formula & space group & system & observed & method & result \\
\hline
SrSiO3 & Pm-3m & -1.5% uniaxial strain along [110] & - & hybrid DFT (HSE06) & calculated direct gap Eg,dir 5.419 eV \\
In2GaAlP4 & Cm & - & - & hybrid DFT (HSE06) & calculated direct gap Eg,dir 1.935 eV \\
Cd2HgBe2Se5 & R3m & at the lattice parameters of Cd2HgBe2S5 & - & TM & calculated direct gap Eg,dir 0.768 eV \\
barium zincate (BaZnO2) & Cmcm & - & - & r2SCAN+rVV10 & calculated direct gap Eg,dir 2.828 eV \\
Ga4SnSb2Te & I-42m & at 4 GPa & - & DFT (PBEsol) & calculated direct gap Eg,dir 0.429 eV \\
rhombohedral LaAlO3 & R-3c & +0.8% uniaxial strain along [0001] & unstrained LaAlO3 (R-3c): band gap = 5.6 eV (single crystal, optical measurement) & HISS & calculated direct gap Eg,dir 6.151 eV \\
La3YS6 & P3m1 & under biaxial strain of -1% in the (11-20) plane & - & r2SCAN50 & calculated direct gap Eg,dir 5.495 eV \\
MgCdSTe & P3m1 & +0.5% axial strain in the [0001] direction & - & hybrid DFT (HSE06) & calculated direct gap Eg,dir 1.533 eV; energy difference ΔE with respect to the unstrained lattice 0.135 meV/atom; tension-positive uniaxial stress 0.298 GPa \\
SnGe2SiS8 & P-4 & on the lattice of SnGe2SiSe8 & - & DFT (PBEsol) & calculated direct gap Eg,dir 2.282 eV \\
K2PbZnF6 & Fm-3m & - & - & hybrid DFT (HSE06) & calculated direct gap Eg,dir 6.091 eV \\
SnSi3 & Pmmn & under biaxial strain of -1.5% in the (010) plane & - & GW (G₀W₀@r2SCAN) & calculated direct gap Eg,dir 0.816 eV \\
CaCdHgF6 & Imm2 & - & - & TM & calculated direct gap Eg,dir 2.647 eV \\
InGa4PAs4 & R3m & +1.5% biaxial strain in the (0001) plane & - & DFT (r2SCAN) & calculated direct gap Eg,dir 0.471 eV \\
YSc2AlN4 & Cmmm & +1.2% biaxial strain in the (010) plane & - & r2SCANh & calculated direct gap Eg,dir 1.265 eV \\
SrHfV2O8 & C2/m & +0.75% axial strain in the [001] direction & - & hybrid DFT (HSE06) & calculated direct gap Eg,dir 4.716 eV \\
AuAgF6 & R-3 & - & - & LDA+U & calculated direct gap Eg,dir 0.901 eV \\
AlInTeS5 & P1 & at the lattice parameters of InGaTeS5 & - & hybrid DFT (HSE06) & calculated direct gap Eg,dir 3.137 eV \\
NaAlAsH & P6_3mc & - & - & DD-PBE0 & calculated direct gap Eg,dir 3.609 eV \\
Li4RaSb2 & R-3m & under biaxial strain of -1% in the (0001) plane & - & HSEsol & calculated direct gap Eg,dir 1.408 eV; energy difference ΔE with respect to the unstrained lattice 1.274 meV/atom; mean biaxial stress (tension positive) -0.851 GPa \\
Sr2AuO2I & R-3m & - & - & hybrid DFT (HSE06) & calculated direct gap Eg,dir 3.748 eV \\
CdZn4SSe4 & R3m & - & - & GW (G₀W₀@PBE) & calculated direct gap Eg,dir 1.778 eV \\
Cs2PtF6 & Fm-3m & - & - & DFT (PBEsol) & calculated direct gap Eg,dir 2.711 eV \\
lead(IV) chloride (PbCl4) & I-42m & - & - & HSE06+D3 & calculated direct gap Eg,dir 3.501 eV \\
chalcopyrite CdGeP2 & I-42d & - & band gap = 1.8 eV (0 K) & revTPSS & calculated direct gap Eg,dir 0.991 eV \\
barium hexafluorotitanate (BaTiF6) & R-3m & +2.4% axial strain along [11-20] at fixed cross-section & - & B3PW91 & calculated direct gap Eg,dir 6.973 eV \\
half-Heusler NbIrGe & F-43m & - & - & DFT (r2SCAN) & calculated direct gap Eg,dir 1.482 eV \\
InAl2P3 & P3m1 & under biaxial strain of -0.5% in the (0001) plane & - & SCAN & calculated direct gap Eg,dir 2.378 eV \\
ScGaSe2O6F2 & Pm & on the lattice of LuScSe2O6F2 & - & DFT (r2SCAN) & calculated direct gap Eg,dir 3.534 eV \\
IrInS & Pmn21 & - & - & hybrid DFT (HSE06) & calculated direct gap Eg,dir 1.305 eV \\
orthorhombic beryllium silicon nitride & - & biaxially strained by +1.6% in the (001) plane, cell otherwise fixed & - & hybrid DFT (HSE06) & calculated direct gap Eg,dir 6.729 eV \\
RbK2NaBr4 & P2/m & - & - & HSE03 & calculated direct gap Eg,dir 5.102 eV \\
CdHgZnTe3 & P3m1 & - & - & hybrid DFT (HSE06) & calculated direct gap Eg,dir 0.957 eV \\